First-principles data

When monoclinic Ga3SiCN3 in Pm is calculated with PBEsol, the volume is 11.0 Å³ per atom.

We ran PBEsol+SOC on tetragonal Au2PdCuIn2 in P-4m2 (remark: doubtful: it includes the strain energy of another functional's geometry) and found that its formation energy is -0.09 eV per atom.

We ran PET-MAD-S 1.6 (machine-learned potential) on rhombohedral zinc hexafluorotitanate (ZnTiF6) in R-3 and found that its volume is 12.9 Å³ per atom.

When hexagonal LiTaO2 in P63/mmc is calculated with LDA, the static dielectric constant is 13.7.

When cubic Mo2NiGa in F-43m is calculated with HSEsol (remark: without LO-TO splitting), the highest zone-center phonon is 246 cm⁻¹.

When hexagonal NiSn in P63/mmc is calculated with WC, the volume is 16.8 Å³ per atom. Measurements on NiSn (P63/mmc) find a volume of 18.18 Å³/atom (diffraction).

When orthorhombic SrYLiSe3 in Cmcm is calculated with HSE06, the computed smallest direct gap is 2.537 eV.

When spinel cadmium indate in Fd-3m is calculated with r²SCAN, the lowest optical phonon at the zone centre (negative if imaginary) is 86.53 cm⁻¹.

When rhombohedral BaSrICl3 in R3m is calculated with HSE06, the computed band gap is 5.76 eV.

We ran r²SCAN on tetragonal BeHgGeS4 in I-4 and found that its lowest optical phonon at the zone centre (negative if imaginary) is 57.62 cm⁻¹.

When tetragonal BaPt2Au4 in I4/mmm is calculated with MACE-MPA-0 (machine-learned potential), the lowest optical phonon at the zone centre (negative if imaginary) is 44.64 cm⁻¹.

We ran SevenNet-0 (machine-learned potential) on Ba2GaAl7 in P-4m2 and found that its formation energy is -0.29 eV per atom.